DFT results

Within PBEsol+DMFT, TiMo in Cmme is found to have a largest lasting magnetic moment of any d shell in the paramagnetic regime of 0.254 μB, a max. instantaneous d moment of 1.758 μB and a mass enhancement m*/m of 1.201.
AsGaNa in C2/m (-1% biaxial strain in the (001) plane) was studied in r²SCAN, where its strain energy per atom equals 1.146 meV atom⁻¹ and its mean biaxial stress (tension positive) equals -0.807 GPa.
ordered Ge0.5Sn0.5 in Pmna was studied in HISS, where its average DOS within approximately ±0.2 eV of the Fermi level equals 0.014 states/eV per atom.
Within DFT-LDA, BiI6Li2Na in R3 (+3% biaxial strain in the (0001) plane) is found to have a calculated minimum direct energy gap of 2.519 eV.
Within HSE12s, ordered ZnS0.8Te0.2 in P3m1 is found to have a calculated bandgap energy of 1.15 eV.
Within SCAN, BrCaPSr in R3m (remark: doubtful: it includes the strain energy of another functional's geometry) is found to have a heat of formation of -1.85 eV/atom.
Within vdW-DF3-opt2, ordered In0.5Al0.5BN2 in I-4 is found to have a heat of formation of -0.77 eV/atom.
Within GGA-PBEsol, LiLuTe2 in R-3m is found to have a hole effective mass (harmonic mean over directions) of 0.329 mₑ, a shear modulus (VRH average) of 23.97 GPa, a VRH-averaged elastic modulus E of 59.16 GPa, an elastic stiffness coefficient c11 of 78.59 GPa and an elastic stiffness coefficient c12 of 20.32 GPa.
hexagonal-diamond Ge in P63/mmc (+2.4% biaxial strain in the (11-20) plane, other dimensions held) was studied in vdW-DF3-opt2, where its strain energy per atom equals 12.72 meV atom⁻¹ and its mean biaxial stress (tension positive) equals 3.457 GPa.
monoclinic HfMo2O8 in C2/c (+2% biaxial strain in the (001) plane) was studied in r²SCAN, where its V/N equals 13.2 Å3/atom.
Within r²SCAN, Au4CdSc in F-43m (remark: without LO-TO splitting) is found to have a highest optical phonon frequency at Γ of 234 cm-1.
Within PBEsol+D3(BJ), Li2O in Fm-3m is found to have a lowest Γ-point phonon frequency excluding acoustic modes (imaginary reported as negative) of 495.6 cm-1.
HfO3Pb in R-3 was studied in DD-RSH-CAM, where its calculated minimum direct energy gap equals 5.738 eV. In experiments on HfO3Pb (perovskite, Pbam), the band gap is 3.4 eV (optical measurement).
Within r²SCAN, AgAuPd in I4mm is found to have a (ρλ)_ab of 8.754 10⁻¹⁶ Ω m² and a product of resistivity and electron mean free path along the c direction of 12.47 10⁻¹⁶ Ω m².
Within HSE, BiS2 in C2/c is found to have a calculated bandgap energy of 1.09 eV. In the lab, BiS2 (C2/m) shows an optical gap of 1.1 eV (at an unstated temperature, by UV-Vis-NIR spectroscopy).
ZrTeS4 in P2/m was studied in PET-MAD-S 1.6+D3(BJ) (machine-learned potential), where its bulk modulus B equals 32 GPa.
Pt3S8 in R-3 was studied in GFN1-xTB (tight binding), where its V/N equals 17.9 Å3/atom.
CuHfMo in P4/nmm was studied in HSE, where its bulk modulus B equals 170 GPa.
Within GGA-PBEsol, BaSr2Ga in P4mm is found to have a bulk resistivity at room temperature of 54.4 μΩ·cm.
CaCdCu4 in F-43m was studied in vdW-DF3-opt2, where its average DOS within approximately ±0.2 eV of the Fermi level equals 0.581 states/eV per atom.
Within rVV10, NbMo3S4Se2Te2 in P3m1 is found to have an elastic stiffness coefficient c33 of 58.90 GPa, an elastic stiffness coefficient c44 of 12.63 GPa and a Hill-averaged Poisson ratio of 0.276.
NTa in P-62m (at 2 GPa) was studied in r2SCAN+SOC, where its average DOS within approximately ±0.2 eV of the Fermi level equals 0.087 states/eV per atom.
Within PET-MAD-S 1.6 (machine-learned potential), BiLi2Rb in R-3m is found to have a shear modulus (VRH average) of 11.06 GPa, a VRH-averaged elastic modulus E of 26.60 GPa, an elastic stiffness coefficient c11 of 53.99 GPa, an elastic stiffness coefficient c12 of 7.03 GPa, an elastic stiffness coefficient c13 of 1.12 GPa and an elastic stiffness coefficient c33 of 21.88 GPa.
Al5AsN4 in Imm2 was studied in r²SCAN, where its V/N equals 12.1 Å3/atom.
Within r2SCAN+rVV10, ordered In0.2Al0.8N in R-3m (remark: doubtful: it includes the strain energy of another functional's geometry) is found to have a heat of formation of -1.17 eV/atom.
Within PET-MAD-S 1.6 (machine-learned potential), MgPb4S5 in R-3m is found to have a shear modulus (VRH average) of 27.34 GPa, a VRH-averaged elastic modulus E of 71.09 GPa, an elastic stiffness coefficient c11 of 86.38 GPa, an elastic stiffness coefficient c12 of 40.08 GPa, an elastic stiffness coefficient c13 of 47.16 GPa and an elastic stiffness coefficient c33 of 94.33 GPa.
Within HSE, InN in F-43m (-2.4% biaxial strain in the (001) plane) is found to have a calculated bandgap energy of 0.47 eV. In the lab, unstrained InN (zincblende, F-43m) shows a band gap of 0.61 eV (direct).
Within HSE06+BSE, alpha-F2Kr (at 4 GPa) is found to have a binding energy of the lowest Q = 0 exciton of 3.949 eV and a spectral position of the lowest-energy bright exciton of 2.497 eV.
Within HSE, Sb3Al3N2As4 in P3m1 is found to have a heat of formation of 0.07 eV/atom.
AuZn4 in I4/mmm was studied in r2SCAN+SOC, where its average DOS within approximately ±0.2 eV of the Fermi level equals 0.233 states/eV per atom.
chalcopyrite As2GeZn was studied in r²SCAN, where its unit-cell parameter a equals 5.673 angstrom, its c lattice constant equals 11.20 angstrom, its calculated density equals 5.304 g/cm3, its nearest-neighbor distance averaged over all atoms equals 2.444 angstrom, its min. Ge–1NN distance equals 2.443 angstrom and its longest Ge–X distance (X = first-shell neighbor) equals 2.443 angstrom. Experiment gives it a = 5.67, c = 11.14 Å (chalcopyrite) and a density of 5.32 g/cm³ (chalcopyrite).
Within AK13, half-Heusler HfIrSb is found to have a hole effective mass (harmonic mean over directions) of 0.282 mₑ.